{"formula": "Cd₂Hg₂SeTe₃", "sg": "P3m1, No. 156", "xc": "Stillinger-Weber (force field)", "volume [Å³ per atom]": 32.4}
{"formula": "AgTaO3", "sg": "C2/m", "expt.": "AgTaO3 (R3c): volume = 12.10 Å³/atom (diffraction)", "xc": "DFT-PBEsol", "volume [Å³ per atom]": 14.4}
{"formula": "RuAl₂", "sg": "I4/mmm, No. 139", "xc": "DFT-r2SCAN", "volume [Å³ per atom]": 13.7}
{"formula": "ScAlN2", "sg": "Pmmn", "case": "+3% uniaxial strain along [100]", "xc": "rSCAN", "volume [Å³ per atom]": 10.1}
{"formula": "Ce2O2Se", "sg": "P-3m1", "xc": "DFT-PBEsol", "volume [Å³ per atom]": 18.6}
{"formula": "ZrNi₆Al", "sg": "P4/mmm, No. 123", "case": "P = 16 GPa", "xc": "HISS", "volume [Å³ per atom]": 10.9}
{"formula": "CsRbLi4AsP", "sg": "Pmm2", "xc": "rSCAN", "volume [Å³ per atom]": 25.3}
{"formula": "Nb₃Ru", "sg": "Fm3̄m, No. 225", "xc": "HISS", "volume [Å³ per atom]": 16.3}
{"formula": "wurtzite zinc monosulfide", "case": "under uniaxial strain of +2.25% in the [11̄00] direction", "expt.": "unstrained ZnS (P63mc): volume = 19.81 Å³/atom (diffraction)", "xc": "DFT-PBEsol", "volume [Å³ per atom]": 19.4}
{"formula": "HgZnSSe", "sg": "R3m, No. 160", "case": "-0.5% biaxial strain parallel to (0001)", "xc": "DFT-PBEsol", "volume [Å³ per atom]": 23.6}
{"formula": "SnSi₅", "sg": "I4̄m2, No. 119", "case": "under uniaxial strain of -1.5% in the [001] direction", "xc": "WC", "volume [Å³ per atom]": 22.3}
{"formula": "BaMgAu₂Ga", "sg": "I4̄m2, No. 119", "xc": "PET-OMat-S (machine-learned potential)", "volume [Å³ per atom]": 24.7}
{"formula": "InGaAlAs₃", "sg": "P3m1, No. 156", "case": "under uniaxial strain of -3% in the [0001] direction", "xc": "PBEsol+D3(BJ)", "volume [Å³ per atom]": 23.6}
{"formula": "MoPd3", "sg": "I4/mmm", "xc": "DFT-PBEsol", "volume [Å³ per atom]": 14.5}
{"formula": "Cu3Au-type Pt₃Cd", "xc": "OFR2", "volume [Å³ per atom]": 15.9}
{"formula": "Si2GeC", "sg": "Cm", "xc": "DFT-r2SCAN", "volume [Å³ per atom]": 13.6}
{"formula": "TiMo₂CN₂", "sg": "I4mm, No. 107", "xc": "r²SCAN+SOC", "volume [Å³ per atom]": 10.2}
{"formula": "BaLaAu2Sn2", "sg": "C2/m", "xc": "DFT-HSE06", "volume [Å³ per atom]": 28.7}
{"formula": "Mg4ZnS2Te3", "sg": "R3m", "xc": "PET-MAD-S 1.6 (machine-learned potential)", "volume [Å³ per atom]": 27.9}
{"formula": "CaCdGa₃", "sg": "F222, No. 22", "xc": "DFT-r2SCAN", "volume [Å³ per atom]": 20.9}
{"formula": "La2PdAgGe2", "sg": "P-6m2", "xc": "DFT-r2SCAN", "volume [Å³ per atom]": 23.8}
{"formula": "Zr₃TiF₈", "sg": "R3m, No. 160", "xc": "PET-MAD-S 1.6+D3(BJ) (machine-learned potential)", "volume [Å³ per atom]": 13.4}
{"formula": "Sr₂MgIn₃", "sg": "Cm, No. 8", "xc": "AM05", "volume [Å³ per atom]": 29.5}
{"formula": "Mg₆Zn₂N", "sg": "P4/mmm, No. 123", "xc": "SG4", "volume [Å³ per atom]": 17.2}
{"formula": "SnTaS₃Se", "sg": "P3m1, No. 156", "xc": "r²SCAN+rVV10", "volume [Å³ per atom]": 22.0}
{"formula": "Cu₂TeI₆", "sg": "R3̄, No. 148", "xc": "rVV10", "volume [Å³ per atom]": 35.7}
{"formula": "tetragonal tungstia", "sg": "P4/ncc, No. 130", "case": "under uniaxial strain of +1.5% in the [110] direction", "expt.": "unstrained WO3 (P4/ncc): volume = 13.74 Å³/atom (diffraction)", "xc": "AM05", "volume [Å³ per atom]": 13.9}
{"formula": "AlPSe₃", "sg": "C2/m, No. 12", "xc": "rVV10", "volume [Å³ per atom]": 26.2}
{"formula": "ZnCN2", "sg": "R-3m", "case": "-0.8% biaxial strain in the (11-20) plane", "expt.": "unstrained ZnCN2 (I-42d): volume = 13.16 Å³/atom (293 K, diffraction)", "xc": "DFT-PBEsol", "volume [Å³ per atom]": 10.4}
{"formula": "Cs2PdBr4", "sg": "I4/mmm", "xc": "r²SCAN-L", "volume [Å³ per atom]": 42.0}
{"formula": "Rb2V2Br5Cl", "sg": "Amm2", "xc": "DFT-PBEsol", "remark": "not the ground state", "volume [Å³ per atom]": 28.8}
{"formula": "NiCo₂Sn₂", "sg": "P3m1, No. 156", "xc": "r²SCAN+rVV10", "volume [Å³ per atom]": 15.0}